Calculated properties

Calculations on AlCuGe2P4 [#82] (temperature: 300) with r2SCAN+rVV10 yield a lattice thermal conductivity κL in the c direction at room temperature from the phonon BTE with the r2SCAN functional of 38.46 W m⁻¹ K⁻¹ and an increase in lattice thermal conductivity on isotopic purification at room temperature (dispersion-corrected r2SCAN) of 5.0 %.

With r2SCAN+rVV10, we obtain for magnesium ditelluride (MgTe2) [#61] (temperature: 300) a lattice thermal conductivity κL in the c direction at room temperature from the phonon BTE with the r2SCAN functional of 2.87 W m⁻¹ K⁻¹.

In the lab, Ga2O3 (C2/m) shows a thermal conductivity of 21 W/(m K) (β). Calculations on beta-Ga2O3 [C2/m] (temperature: 300) with r2SCAN yield a lattice thermal conductivity κL in the c direction at room temperature from the phonon BTE with the r2SCAN functional of 16.91 W m⁻¹ K⁻¹ and a phonon thermal conductivity divided by linear expansion coefficient at room temperature from r2SCAN of 3.43 MW/m.

In experiments on LaAlO3 (R-3c), the thermal conductivity is 9 W/(m K) (295 K). Calculations on rhombohedral perovskite lanthanum aluminium oxide (temperature: 300) with r2SCAN yield a lattice thermal conductivity κL in the c direction at room temperature from the phonon BTE with the r2SCAN functional of 10.97 W m⁻¹ K⁻¹.